Crystal, Symmetry, System, expt., Functional, Remark, Result
Ge₅Si₂C, "Cmm2, No. 35", 4 GPa, -, SCAN+rVV10, -, electronic DOS in a window of about ±0.2 eV centered on the Fermi energy 0.051 states/eV per atom
ordered Sc₀.₈₇₅Al₀.₁₂₅N, "I4/mmm, No. 139", -, -, TASK, -, calculated bandgap energy 0.93 eV
NaGaI4, I-4, -, -, DFT-PBEsol, -, frequency of the lowest Γ-point optical mode (negative values denote imaginary frequencies) 19.91 cm^-1; mean electronic dielectric constant ε∞ 3.584; directionally averaged long-wavelength refractive index 1.893; linear birefringence (e-ray index minus o-ray index) 0.021
ordered Hf₀.₇₅Ti₀.₂₅O₂, "P4̄3m, No. 215", -, -, DFT-r2SCAN, -, E_f -3.75 eV atom⁻¹
BaAl₄Ge₂Si, "P4/mmm, No. 123", -, -, DFT-HSE06, -, electronic DOS in a window of about ±0.2 eV centered on the Fermi energy 0.345 states/eV per atom
scheelite scandium vanadate, -, +1.5% isotropic strain within the (001) plane, -, G0W0+BSE, -, EB of the lowest-lying direct exciton 0.795 eV; lowest dipole-allowed exciton energy 3.508 eV; n at 589 nm including e–h interaction 2.414
CaYSeS, "R3m, No. 160", shear strain of +2.4% between the [0001] and [11̄00] directions, -, DFT-HSE06, without LO-TO splitting, top zone-centre optical mode 288 cm^-1
Zr₄InSiN₂, "P6̄m2, No. 187", -, -, DFT-PBEsol, without LO-TO splitting, top zone-centre optical mode 527 cm^-1
zinc-blende cadmium sulphide, "F4̄3m, No. 216", [111] axis strained uniaxially by +0.8%, unstrained CdS (F-43m): volume 24.81 Å³/atom (diffraction), PET-OMat-S (machine-learned potential), -, average volume per atom 26.2 Å^3/atom
NaSeO4, P-1, -, -, HISS, doubtful, directional harmonic mean hole mass ⟨1/mh*⟩⁻¹ 6.536 mₑ
PdCoO₂ delafossite, -, shear strain of +1.2% between the [112̄0] and [11̄00] directions, -, PET-MAD-S 1.6 (machine-learned potential), -, energy relative to the unstrained structure 0.495 meV per atom; τ 1.267 GPa
CrPb₂, "P6₂22, No. 180", -, -, AM05, not the ground state; doubtful: it includes the strain energy of another functional's geometry, E_f 0.61 eV atom⁻¹
VMnIrNi, "Pmmm, No. 47", [100] axis strained uniaxially by +1%, -, DFT-r2SCAN, doubtful, magnetic moment 0.61 Bohr magnetons per atom
Sr₂Co₃Ge, "R3̄m, No. 166", -, -, MACE-MPA-0 (machine-learned potential), -, frequency of the lowest Γ-point optical mode (negative values denote imaginary frequencies) -86.13 cm^-1
ordered Mg₀.₂Cd₀.₈Te, "R3m, No. 160", [11̄00] axis strained uniaxially by +1.5%, -, SG4, -, calculated bandgap energy 0.88 eV
PtHgS2, P3m1, -, -, evGW0@r2SCAN, -, calculated bandgap energy 1.47 eV
Zn₂CdS₂Se, "Cmc2₁, No. 36", -, -, DFT-r2SCAN, -, volumetric mass density 4.788 g/cm^3; mean NN distance 2.391 Å; lattice constant a 12.04 Å; unit-cell parameter b 6.883 Å; c lattice constant 6.466 Å; mean separation ⟨d⟩ between zinc and its 4 closest neighbors 2.369 Å
Rh3In4, R-3m, -, -, DFT-r2SCAN, -, average volume per atom 18.3 Å^3/atom
GeSiCSn, "Cc, No. 9", -, -, PET-MAD-S 1.6+D3(BJ) (machine-learned potential), without LO-TO splitting, top zone-centre optical mode 720 cm^-1
ordered Cd₀.₇₅Zn₀.₂₅Se, "P4̄3m, No. 215", 10 GPa, -, DFT-PBEsol, doubtful, mean electronic dielectric constant ε∞ 7.689; directionally averaged long-wavelength refractive index 2.773
LaCuAgGe₂, "I4̄m2, No. 119", -, -, DFT-r2SCAN, -, E_f -0.52 eV atom⁻¹
Y₄Ag₃AuTe₂, "Imm2, No. 44", -, -, DFT-PBEsol, -, volumetric mass density 7.347 g/cm^3; mean NN distance 2.917 Å; lattice constant a 4.516 Å; unit-cell parameter b 14.46 Å; c lattice constant 7.832 Å; mean separation ⟨d⟩ between silver and its 3 closest neighbors 2.602 Å
Ti₂TaWN₂, "P4mm, No. 99", -, -, DFT-HSE06, -, electronic DOS in a window of about ±0.2 eV centered on the Fermi energy 0.487 states/eV per atom
Ba₂CaMgZn₂Se₆, "C2/m, No. 12", -, -, rev-vdW-DF2, -, directional harmonic mean hole mass ⟨1/mh*⟩⁻¹ 0.462 mₑ